DFT results

Within SCAN, θ-tantalum(III) nitride is found to have a volume of 10.7 Å³ per atom. Experiment gives it a volume of 10.78 Å³/atom (diffraction). Within PET-OMat-S (machine-learned potential), Ge9SnSi2 in Cm, No. 8 (+1.5% uniaxial deformation along [010]) is found to have a volume of 24.4 Å³ per atom. Within GGA-PBEsol, beta-LiAl in Fd-3m (+1% biaxial strain in the (111) plane) is found to have a volume of 16.1 Å³ per atom. Within PET-MAD-S 1.6 (machine-learned potential), YSc4N5 in I4/m, No. 87 (ε_biax = -1% in the (110) plane) is found to have a volume of 11.8 Å³ per atom. Within GGA-PBE, Li2TiWO6 in R3 is found to have a volume of 10.4 Å³ per atom. T2-MgAl2C2 was studied in revPBE+D3(BJ), where its volume equals 11.1 Å³ per atom. In the lab, it shows a volume of 11.49 Å³/atom (298 K, diffraction). Hf2Zr3VN6 in C2, No. 5 (-1.5% uniaxial deformation along [010]) was studied in r²SCAN, where its volume equals 11.4 Å³ per atom. Within EAM (force field), TaTiWMo in Pmmn, No. 59 is found to have a volume of 16.7 Å³ per atom. AlSc2N3 in Immm, No. 71 (-0.5% uniaxial deformation along [001]) was studied in GGA-PBE, where its volume equals 10.6 Å³ per atom. Li3WCl6 in Fm-3m, No. 225 was studied in PET-MAD-S 1.6 (machine-learned potential), where its volume equals 22.8 Å³ per atom. AgInI2 in I4/mcm (+1% biaxial strain in the (110) plane) was studied in r²SCAN, where its volume equals 34.3 Å³ per atom. Within SevenNet-l3i5 (machine-learned potential), Ge3Si3N8 in Pm (-0.5% biaxial strain in the (100) plane) is found to have a volume of 11.5 Å³ per atom.